compound  symmetry  case  method  remark  result  experimental value
Al2B3P5  Imm2  -  HSE06 hybrid DFT  -  calculated lowest direct bandgap 0.908 eV  -
WV2  I4/mmm  -  RPA@r2SCAN  -  ΔEf -0.02 eV/atom  -
elpasolite cesium sodium yttrium chloride  -  -  HSE06 hybrid DFT  -  lattice parameter a 10.83 Å; density 3.085 g/cm³; mean nearest-neighbour distance 2.884 Å  a = 10.732 Å (elpasolite (cubic K2NaAlF6 type), powder X-ray diffraction)
Sr2YBiO6  C2/m  -  DFT (PBEsol)  without LO-TO splitting  highest phonon wavenumber at q = 0 (without LO–TO splitting) 667 1/cm  -
CGe2Si5  I-42m  -  DFT (PBEsol)  -  atomic volume 17.6 A^3/atom  -
InCuAuPd  Pmmm  -  DFT-LDA  doubtful: it includes the strain energy of another functional's geometry  ΔEf -0.26 eV/atom  -
Zr6Se3S  Amm2  -  DFT-LDA  doubtful: it includes the strain energy of another functional's geometry  mixing energy relative to Zr3Se2 and Zr3S2 in the I4/mmm structure 10.25 meV/atom  -
Hg3Cd3Se2S4  Cm  -  OFR2  -  calculated lowest direct bandgap 0.176 eV  -
Tl2SiSe3  P-1  -  MACE-MPA-0 (machine-learned potential)  -  atomic volume 32.5 A^3/atom  -
W2VB2  P4/mbm  -  DFT (PBEsol)  without LO-TO splitting  highest phonon wavenumber at q = 0 (without LO–TO splitting) 674 1/cm  -
W3FeV4  Im-3m  sheared by +5.4% between the [110] and [001] axes  DFT (PBEsol)  -  DOS within ~0.2 eV of EF 0.545 states/eV per atom; strain energy per atom 10.44 meV/atom; shear stress σs 4.920 GPa  -
AuYBa2O6  Fm-3m  -  optPBE-vdW  -  G_VRH 72.84 GPa; Young's modulus (Voigt–Reuss–Hill average) 183.5 GPa; C11 259.3 GPa; C12 61.06 GPa; C44 59.16 GPa  -
ZrS3 (zirconium trisulfide)  P2_1/m  -1% uniaxial deformation along [100]  HSE06+D3  -  calculated E_gap 1.97 eV  unstrained ZrS3 (P21/m): band gap = 2.0 eV (roughly, at an unstated temperature)
dolomite-type MgSrC2O6  -  (0001) in-plane biaxial strain of -2%  DFT (PBEsol)  -  minimum optical phonon frequency ω_min at the Γ point (imaginary modes negative) 97.02 1/cm; average electronic part of the relative permittivity 2.776; n∞ (orientational average) 1.666; signed birefringence (nε − nω) -0.169  -
Pd2LuSi2  I4/mmm  -  DFT (PBEsol)  -  room-temperature resistivity 15.9 μΩ-cm  -
MgHgZn2Se4  P-4m2  -1.5% biaxial strain in the (001) plane  r2SCAN meta-GGA  without LO-TO splitting  highest phonon wavenumber at q = 0 (without LO–TO splitting) 328 1/cm  -
NbAlPb2O6  Fm-3m  -  MACE-MPA-0 (machine-learned potential)  -  ΔEf -2.25 eV/atom  -
W3Nb2C2N3  P-6m2  -  MACE-MPA-0 (machine-learned potential)  -  minimum optical phonon frequency ω_min at the Γ point (imaginary modes negative) 53.52 1/cm  -
Sn4S3O3  Cm  -  rVV10  -  average electron effective mass 0.85 mₑ  -
InAl4P3As2  I-4m2  -  B1WC  -  calculated E_gap 2.01 eV  -
CuAu-ordered GaInP2  -  -  r2SCAN meta-GGA  -  lattice thermal conductivity κ⊥ (normal to c) at room temperature 65.85 W/(m·K); κL,c(300 K) 56.89 W/(m·K)  -
K2NaP  Fm-3m  -  r2SCAN meta-GGA  without LO-TO splitting  highest phonon wavenumber at q = 0 (without LO–TO splitting) 166 1/cm  -
AlAuS2  C2/c  -  r2SCAN+rVV10  doubtful: it includes the strain energy of another functional's geometry  ΔEf -0.87 eV/atom  -
CdZnMg2Te4  Pm  (001) in-plane biaxial strain of -2.4%  r2SCAN meta-GGA  -  strain energy per atom 7.755 meV/atom; average in-plane stress (tensile positive) -1.589 GPa  -
In4Ba6AsP7  P1  -  r2SCAN meta-GGA  -  average distance between As and its 2 nearest neighbours 2.714 Å  -
MgCu2SiO4  C2/m  -  PBEsol+D3(BJ)  -  ΔEf -1.90 eV/atom  -
Hg2MgSSe2  Immm  -  LAK  -  DOS within ~0.2 eV of EF 0.240 states/eV per atom  -
AgNi2Cr  P4/mmm  at 2.5 GPa  r2SCAN meta-GGA  -  calculated E_gap 0.00 eV  -
TiHfGa6  P4/mmm  -  r2SCAN meta-GGA  -  room-temperature resistivity 19.6 μΩ-cm  -
Mn2GaSi  P4/mmm  on the lattice of Mn2AlSi  AM05  -  calculated E_gap 0.00 eV  -
TiSi2C3  P3m1  -  DFT (PBEsol)  -  calculated lowest direct bandgap 1.233 eV  -
MoAu2Cu  P4/mmm  -  PBEsol+DMFT  -  maximum long-time d-shell magnetic moment in the paramagnetic phase 0.181 μ_B; highest instantaneous on-site magnetic moment of the d electrons 1.819 μ_B; effective mass enhancement 1.113  -